| Formula | Symmetry | Case | Method | Remark | Result | measured |
|---|---|---|---|---|---|---|
| trigonal Be2PbZnTe4 | P3m1, no. 156 | - | DFT-r2SCAN | - | cell volume per atom 29.0 Å³/atom | - |
| InGa2P3 | I-4m2 | +2.4% biaxial strain in the (001) plane | DFT-r2SCAN | - | strain energy 9.337 meV per atom; mean in-plane stress σ_∥ (positive = tensile) 2.821 GPa | - |
| trigonal SrMg5As4 | P-3m1, no. 164 | - | DFT-r2SCAN | - | hole effective mass (harmonic mean over directions) 0.270 m0 | - |
| rhombohedral Al2CO | R-3m, no. 166 | (10-10)-plane biaxial strain: +1.5% | GW (G0W0 from r2SCAN) | - | calculated VBM–CBM gap 1.94 eV | - |
| orthorhombic Ga5AlP4As2 | Pmm2, no. 25 | - | DFT-r2SCAN | - | wavenumber of the lowest-lying optical phonon at the Brillouin zone centre (negative if imaginary) 66.40 cm⁻¹; average κ_L at 300 K 32.74 W/(m·K); average lattice thermal conductivity of the isotopically pure crystal at 300 K 33.34 W/(m·K) | - |
| Pb2FeNbO6 | Fm-3m | - | DFT-HSE06 | not the ground state | Γ-point frequency of the computational cell's topmost phonon branch 835.5 cm⁻¹ | - |
| tetradymite-type Sb2SeTe2 | R-3m | - | evGW0@r2SCAN | - | calculated minimum direct energy gap 0.313 eV | band gap = 0.34 eV (296 K, optical transmission) |
| hexagonal ordered ScSb0.5P0.5 | P6_3/mmc, no. 194 | - | DFT-PBEsol | - | B_0 84 GPa | - |
| monoclinic MgY4Se7 | Cm, no. 8 | - | DFT-PBEsol | doubtful | average ε_∞ 8.624; static refractive index n(0) averaged over directions 2.937 | - |
| MgHfIrAl | F-43m | - | DFT-HSE06 | - | heat of formation -0.78 eV atom⁻¹ | - |
| orthorhombic B2NP | Pmn2_1, no. 31 | uniaxially strained by -2.25% along [010], zero transverse strain | DFT-r2SCAN | - | strain energy 8.962 meV per atom; σ_uniaxial (tensile > 0) -14.64 GPa | - |
| BaPt2Zn3 | P6/mmm | - | DFT-PBEsol | - | cell volume per atom 19.0 Å³/atom | - |
| KNa2CuO2 | I4mm | - | DFT-PBEsol | - | calculated VBM–CBM gap 1.52 eV | - |
| cubic BTaO4 | F-43m, no. 216 | - | SCAN | - | cell volume per atom 18.1 Å³/atom | BTaO4 (I41/amd): volume = 8.82 Å³/atom (diffraction) |
| hexagonal HCl | P6_3mc, no. 186 | - | DFT-HSE06 | without LO-TO splitting | highest phonon wavenumber at q = 0 (without LO–TO splitting) 2944 cm⁻¹ | HCl (Cmc21): highest zone-centre phonon = 2748 cm⁻¹ (77 K, vibrational spectroscopy) |
| hexagonal PbTe | P6_3/mmc, no. 194 | uniaxially strained by -0.8% along [11-20] | DFT-PBEsol | - | cell volume per atom 33.9 Å³/atom | unstrained PbTe (Fm-3m): volume = 33.61 Å³/atom (298 K, diffraction) |
| alpha-Ta2C | - | (11-20)-plane biaxial strain: +1.6% | DFT (LDA) | - | cell volume per atom 13.7 Å³/atom | unstrained Ta2C (P-3m1): volume = 13.77 Å³/atom (293 K, diffraction) |
| triclinic CuHg2GaTeS3 | P1, no. 1 | - | DFT (LDA) | doubtful: the gap is so narrow that the bands may be crossed or inverted | calculated minimum direct energy gap 0.128 eV | - |
| rhombohedral TaSe2 | R-3m, no. 166 | sheared by +3.38% between the [1-100] and [11-20] axes | r2SCAN+rVV10 | - | calculated VBM–CBM gap 0.00 eV | unstrained TaSe2 (P63/mmc): band gap = 0 eV (a metal, no gap) |
| orthorhombic LaNiAl2 | Cmcm, no. 63 | - | BEEF-vdW | - | cell volume per atom 20.0 Å³/atom | - |
| orthorhombic AlCoRuNi | Pmmm, no. 47 | - | DFT-PBEsol | - | cell volume per atom 12.0 Å³/atom | - |
| trigonal CaLaPtCu | P3m1, no. 156 | - | DFT-PBEsol | - | density of states N(E) averaged over approximately E_F ± 0.2 eV 0.619 states/eV per atom; ⟨v_F⟩ 3.575 10⁵ m/s; polycrystalline shear modulus in the Voigt-Reuss-Hill approximation 23.02 GPa; isotropic Young's modulus in the Voigt–Reuss–Hill (VRH) scheme 61.87 GPa; C11 92.52 GPa; C12 52.75 GPa | - |
| cubic CaPdF6 | Fm-3m, no. 225 | (111)-plane biaxial strain: +2% | DFT-r2SCAN | - | strain energy 1.833 meV per atom; mean in-plane stress σ_∥ (positive = tensile) 0.835 GPa | - |
| MoSi2-type Ti2Pd | I4/mmm, no. 139 | - | DFT (LDA) | - | wavenumber of the lowest-lying optical phonon at the Brillouin zone centre (negative if imaginary) 161.5 cm⁻¹ | - |
| tetragonal Pd2CuZn5 | I4/mmm, no. 139 | - | DFT-PBEsol | - | wavenumber of the lowest-lying optical phonon at the Brillouin zone centre (negative if imaginary) 36.90 cm⁻¹; phonon resistivity ρ_ph perpendicular to c at T = 300 K 8.136 μΩ cm; c-axis ρ_e-ph at 300 K 7.396 μΩ cm; electron-phonon coupling parameter 0.378; electron mean free path (EMFP) at 300 K 11.22 nm | - |
| Li2YSbSe4 | P2/m | - | DFT-r2SCAN | doubtful | electron band mass 0.34 m0 | - |
| orthorhombic ordered Mg0.25Cd0.5Zn0.25Te | Pmm2, no. 25 | - | WC | - | cell volume per atom 32.2 Å³/atom | - |
| K2Te5 | C2/m | - | DFT-PBEsol | - | heat of formation -0.51 eV atom⁻¹ | - |
| ZnLa2VO6 | R-3 | - | DFT-HSE06 | - | largest on-site spin moment 0.835 Bohr magnetons | - |
| cubic Y2Ni6B | Fm-3m, no. 225 | - | SevenNet-l3i5 (machine-learned potential) | doubtful: the cell is unstable against strain in DFT | longitudinal acoustic velocity (polycrystalline average) 4.863 km/s; speed of sound (shear waves, polycrystal) 1.985 km/s; Debye temperature from elastic constants 283.1 K | - |
| NbRh2Al3 | P4/mmm | -2% biaxial strain in the (001) plane | DFT-HSE06 | - | cell volume per atom 14.0 Å³/atom | - |
| tetragonal CuAl3P2S2 | P-4m2, no. 115 | - | DFT-PBEsol | - | C13 70.14 GPa; C33 119.9 GPa; C44 50.49 GPa; Poisson's ratio from the Hill-averaged bulk and shear moduli 0.306; longitudinal acoustic velocity (polycrystalline average) 6.952 km/s; speed of sound (shear waves, polycrystal) 3.674 km/s | - |